Q: What does DFT (PBEsol) give for β-WB in Cmcm?
A: The volume is 10.3 Å³ per atom.
When WB (I41/amd) is measured, the volume is 10.27 Å³/atom (diffraction).

Task: estimate the SevenNet-l3i5 (machine-learned potential) result for IrNiSi in F-43m.
Answer: volume 13.8 Å³ per atom

Q: What does DFT (PBEsol) give for LiGe in Immm?
A: The volume is 18.8 Å³ per atom.
In the lab, LiGe (I41/a) shows a volume of 17.23 Å³/atom (293 K, diffraction).

Task: estimate the MACE-MPA-0 (machine-learned potential) result for RbOs<sub>2</sub>O<sub>6</sub> in Fd-3m (-2.25% biaxial strain in the (001) plane).
Answer: volume 14.6 Å³ per atom
As measured, unstrained RbOs2O6 (Fd-3m) has a volume of 14.37 Å³/atom (300 K, diffraction).

Q: What does rev-vdW-DF2 give for Ge2SSe in Pmn21 (-1% biaxial strain in the (010) plane)?
A: The volume is 21.9 Å³ per atom.

Q: What does PET-OMat-S (machine-learned potential) give for In<sub>2</sub>MnFeO<sub>6</sub> in P-6m2 (+1.5% biaxial strain in the (0001) plane)?
A: The volume is 12.4 Å³ per atom.

Task: estimate the DFT (PBEsol) result for SnCO<sub>4</sub> in Cc (+1% biaxial strain in the (001) plane).
Answer: volume 12.1 Å³ per atom

Task: estimate the DFT (PBE) result for t-HfO<sub>2</sub>.
Answer: volume 11.3 Å³ per atom
In experiments on HfO2 (P21/c), the volume is 11.53 Å³/atom (diffraction).

Task: estimate the DFT (r2SCAN) result for Mg<sub>2</sub>SnSiN<sub>4</sub> in C2 (at 12 GPa).
Answer: volume 11.4 Å³ per atom

Q: What does SevenNet-l3i5 (machine-learned potential) give for YTaAg<sub>2</sub>Cu<sub>8</sub> in R3m (+2% biaxial strain in the (0001) plane)?
A: The volume is 14.6 Å³ per atom.

Q: What does GFN1-xTB (tight binding) give for HfTi3O8 in Immm?
A: The volume is 9.7 Å³ per atom.

Task: estimate the PET-OMat-S (machine-learned potential) result for Ti<sub>3</sub>NbCo<sub>12</sub> in Cmmm (-0.75% biaxial strain in the (010) plane).
Answer: volume 11.5 Å³ per atom